{"formula": "Al5GaN6", "sg": "P3m1, no. 156", "case": "under uniaxial strain of -1% in the [0001] direction", "xc": "r²SCAN", "remark": "without LO-TO splitting", "top optical phonon [cm⁻¹]": 891}
{"formula": "Sc2H2IBr3", "sg": "P3m1, no. 156", "xc": "rVV10", "mean electron mass [electron masses]": 1.61}
{"formula": "NiFe2V", "sg": "R-3m, no. 166", "case": "with the lattice vectors of MnFe2Ni", "xc": "r²SCAN", "remark": "doubtful", "calculated band gap [eV]": 0.00}
{"formula": "Cu2Ag2TiZr3", "sg": "I4mm, no. 107", "xc": "BEEF-vdW", "density of states within about 0.4 eV of the Fermi level [states/eV per atom]": 0.624, "energy of mixing from Ti2AgCu and Zr2AgCu in the P4mm structure [meV/atom]": 16.35}
{"formula": "Ti2TaZrGe2", "sg": "P4mm, no. 99", "xc": "GGA-PBEsol", "remark": "without LO-TO splitting", "top optical phonon [cm⁻¹]": 356}
{"formula": "Ta2TiGe2Si4", "sg": "C222, no. 21", "xc": "GGA-PBEsol", "lowest optical phonon at the zone centre (negative if imaginary) [cm⁻¹]": 94.73, "electron-phonon coupling constant λ": 0.264, "electrons' mean free path at 300 K [nm]": 16.39}
{"formula": "Mg2GeO4", "sg": "Fd-3m", "case": "-1% biaxial strain in the (001) plane", "xc": "GGA-PBEsol", "static permittivity": 8.4}
{"formula": "ZnPd2Zr", "sg": "P63/mmc, no. 194", "xc": "GGA-PBEsol", "resistivity at 300 K [μΩ cm]": 21.9}
{"formula": "AgYF4", "sg": "P4/mmm, no. 123", "case": "with the lattice vectors of LaAgF4", "xc": "HSE", "calculated smallest direct gap [eV]": 4.735, "median energy of the optical transitions [eV]": 13.09}
{"formula": "CdMgC2N4", "sg": "R-3m, no. 166", "case": "superlattice with a 1 + 1 repeat", "xc": "MS2", "volume [Å³ per atom]": 12.1}
{"formula": "AlNi7", "sg": "I4/mmm, no. 139", "case": "+1.5% equibiaxial strain in (100)", "xc": "MS-B86bl", "density of states within about 0.2 eV of the Fermi level [states/eV per atom]": 0.935, "spin polarisation near the Fermi level [%]": -54.46, "largest spin moment on one atom [μB]": 0.689}
{"formula": "Mg4RbP3", "sg": "P4/mmm, no. 123", "xc": "GGA-PBEsol", "lowest optical phonon at the zone centre (negative if imaginary) [cm⁻¹]": 38.02, "mean electronic relative permittivity": 6.752, "mean lattice thermal conductivity at 300 K [W/(m K)]": 2.333, "lattice thermal conductivity across the c axis at 300 K [W/(m K)]": 3.177, "lattice thermal conductivity along the c axis at 300 K [W/(m K)]": 0.644, "mean lattice thermal conductivity at 300 K with a single isotope of each element [W/(m K)]": 2.377}
{"formula": "GaSi5", "sg": "P-6m2, no. 187", "case": "with the lattice vectors of GaAl5", "xc": "r²SCAN", "density of states within about 0.2 eV of the Fermi level [states/eV per atom]": 0.414, "Drude plasma energy (mean over directions) [eV]": 12.60, "Drude plasma energy (in the basal plane) [eV]": 13.91, "Drude plasma energy (along c) [eV]": 9.469, "resistivity times mean free path, ρλ (mean over directions) [10⁻¹⁶ Ω m²]": 5.063, "resistivity times mean free path, ρλ (in the basal plane) [10⁻¹⁶ Ω m²]": 4.301}
{"formula": "CaNiZn", "sg": "Imma", "xc": "MS-PBEl", "density of states within about 0.2 eV of the Fermi level [states/eV per atom]": 0.601}
{"formula": "AlCuNiTi", "sg": "F-43m, no. 216", "case": "under an applied pressure of 4 GPa", "xc": "r²SCAN", "lowest optical phonon at the zone centre (negative if imaginary) [cm⁻¹]": 142.1}
{"formula": "CdNa2GeTe2Se2", "sg": "C2, no. 5", "xc": "r²SCAN", "density [g/cm³]": 4.694, "mean distance to the nearest neighbour [Å]": 2.612, "lattice constant a [Å]": 13.95, "lattice constant b [Å]": 5.138, "lattice constant c [Å]": 6.542, "β of the conventional cell [°]": 103.5}
{"formula": "ordered Sn0.6Ge0.4", "sg": "Imm2, no. 44", "case": "under an applied pressure of 1 GPa", "xc": "AM05", "volume [Å³ per atom]": 29.6}
{"formula": "TlKO", "sg": "R-3m, no. 166", "xc": "vdW-DF3-opt1", "volume [Å³ per atom]": 22.5, "experimental value": "TlKO (C2/m): volume = 23.41 Å³/atom (diffraction)"}
{"formula": "AlNaI4", "sg": "I-4, no. 82", "xc": "DD-r2SCANH", "calculated band gap [eV]": 6.27}
{"formula": "Rb2K2Cs4Se3S", "sg": "Fmm2, no. 42", "xc": "GAM", "mean electron mass [electron masses]": 0.32}
{"formula": "MnRuNiAl", "sg": "F-43m", "xc": "AM05", "density of states within about 0.2 eV of the Fermi level [states/eV per atom]": 0.702, "mean Fermi velocity [10⁵ m/s]": 1.665, "spin polarisation near the Fermi level [%]": 67.72, "shear modulus (Hill average) [GPa]": 99.10, "Young's modulus (Hill average) [GPa]": 255.8, "elastic constant C11 [GPa]": 286.7}
{"formula": "RuMo3Nb4", "sg": "Pmmm, no. 47", "xc": "r²SCAN", "energy of formation [eV per atom]": -0.21}
{"formula": "PdFe2Ti3", "sg": "P4/mmm, no. 123", "xc": "DFT-LDA", "density of states within about 0.4 eV of the Fermi level [states/eV per atom]": 0.792}
{"formula": "SiH3Br", "sg": "Cmc21, no. 36", "case": "under an applied pressure of 1 GPa", "xc": "evGW+BSE", "binding energy of the lowest direct exciton [eV]": 1.296, "energy of the lowest bright exciton [eV]": 7.183, "refractive index at 589 nm with excitons": 1.719}
{"formula": "Cs2KGaF6", "sg": "Fm-3m", "xc": "SevenNet-l3i5 (machine-learned potential)", "volume [Å³ per atom]": 19.2}
{"formula": "GaAuSe2", "sg": "P42/m, no. 84", "xc": "TPSS", "remark": "doubtful: it includes the strain energy of another functional's geometry", "energy of formation [eV per atom]": -0.35}
{"formula": "Cs2Al2As2S", "sg": "C2/m", "xc": "TM", "mean electron mass [electron masses]": 0.38}
{"formula": "CdSbS2Br", "sg": "C2/m, no. 12", "xc": "PET-OMat-S+D3(BJ) (machine-learned potential)", "energy of formation [eV per atom]": -0.68}
{"formula": "IrScLiP", "sg": "F-43m, no. 216", "xc": "HSE", "remark": "doubtful: it includes the strain energy of another functional's geometry", "energy of formation [eV per atom]": -0.91}
{"formula": "SrCaB4C4", "sg": "I422", "xc": "GGA-PBEsol", "volume [Å³ per atom]": 11.0}
{"formula": "ordered AuBr0.5I0.5", "sg": "P-421m, no. 113", "xc": "HSE06+D3(BJ)", "remark": "doubtful: it relaxed to a cell whose proportions differ from the given one's by over 8%", "bulk modulus [GPa]": 19}
{"formula": "Ti2VSiC4", "sg": "P3m1, no. 156", "xc": "r²SCAN", "lowest optical phonon at the zone centre (negative if imaginary) [cm⁻¹]": 97.50}